First-principles data

Compound, Symmetry, System, Theory, Remark, Result, lab value
Zn3N2, Ia-3, "(100) surface, ending in half a plane of Zn over half a plane of N, half a plane of N, half a plane of N, half a plane of Zn and 2 Zn, from the bulk band edges", HSE06, -, E_vac − E_VBM 4.37 eV, -
beta-lithium orthotantalate, -, "lithium vacancy defect (VLi), site 8f at 0.19 0.12 0.89, in the growth that favours it most", r2SCAN with HSE06 band edges, -, defect formation energy at mid-gap 0.24 eV, -
lanarkite (monobasic lead sulfate), -, "(001) surface, O termination above S, from the bulk band edges", r2SCAN, -, E_vac − E_VBM 7.49 eV, -
Rb2TbYO4, "P-3m1, #164", rubidium vacancy defect (VRb), r2SCAN with HSE06 band edges, further charges may be stable; 4f levels left out, acceptor ionization energy (0/−1) 0.82 eV; (0/−1) charge transition level below the CBM 4.49 eV, -
Bi14Mo5O36, "C2, #5", "bismuth vacancy defect (VBi), site 4c at 0.24 0.0 0.81", r2SCAN with HSE06 band edges, further charges may be stable, zero-phonon line for electron capture in charge state +1 2.03 eV; Franck–Condon shift for electron capture at charge +1 1.34 eV; average phonon energy for electron capture in charge state +1 78 meV; classical electron capture barrier for charge state +1 0.09 eV, -
Cu2MgGeSe4, "I-42m, #121", "vacancy-mediated copper self-diffusion, ion charge: 1, path: the easiest that leads in all three directions", r2SCAN on a learned potential's paths, -, 3D migration barrier 1.12 eV, -
Sc6WO12, "R-3, #148", -, r2SCAN, -, average volume per atom 11.3 Å³ per atom, volume 11.66 Å³/atom (diffraction)
YOF, R-3m, "C migration by the interstitial mechanism, rhombohedral, charge -2", r2SCAN, At the highest saddle the closed shell isn't the lowest electronic state, energy barrier for migration within the (0 0 1) plane 2.53 eV; activation barrier for 3D migration (upper bound) 3.02 eV, -
Hf2N2S, "Immm, #71", "sulfur-site phosphorus (PS), in the growth that favours it most", r2SCAN with HSE06 band edges, -, formation energy in the +1 charge state with the Fermi level at the valence band maximum 0.54 eV; formation energy in the 0 charge state with the Fermi level at the valence band maximum 1.12 eV; formation energy in the -1 charge state with the Fermi level at the valence band maximum 1.92 eV, -
InGaZnO4 (IGZO), "P2/m, #10", "defect pair of gallium-site aluminum and an oxygen vacancy defect (AlGa–VO), an ordered alloy", HSE06, -, defect magnetic moment μ in the q = +2 state 0 Bohr magnetons; defect magnetic moment μ in the q = 0 state 0 Bohr magnetons, -
Gd(NO3)(OH)2, "P21, #4", "(10-1) surface, 2 O termination above H", r2SCAN+rVV10, -, energy of occupied surface states above the valence band maximum 0.12 eV; direction-averaged surface stress (tensile positive) 0.8 N/m, -
Zr4O, "R-3, #148", "(01-12) surface, a half-occupied layer of Zr termination above 2 Zr and 2 O", r2SCAN, -, workfunction 3.09 eV, -
SrLaAuTe2S, "Cmcm, #63", "(100) surface, SrLaAuTe2S termination above SrLaAuTe2S, from the bulk band edges", HSE06, -, E_vac − E_VBM 4.58 eV, -
Mg5Pd6Si, "Cmmm, #65", "(001) surface, 3 Pd termination above Mg2Si and, on the other side, 3 Mg termination above 3 Pd", r2SCAN, -, surface energy averaged over both terminations 1.48 J m-2; mean surface stress (f_xx + f_yy)/2 (tension positive) 1.1 N/m, -
La4Si2O7S3, "I41/amd, #141", "lanthanum-site vanadium, site 16h at 0 0.01 0.34", HSE06, -, (+1/0) charge transition level above the VBM 0.36 eV; donor ionization energy (+1/0) 3.39 eV; acceptor ionization energy (0/−1) 1.39 eV; (0/−1) charge transition level below the CBM 2.35 eV, -
Ba2Sr3As4, "P21/c, #14", "arsenic-site oxygen (OAs), site 4e at 0.4 0.53 0.68, in the growth that favours it most", r2SCAN+rVV10 with HSE06 band edges, -, defect formation energy at mid-gap 1.82 eV, -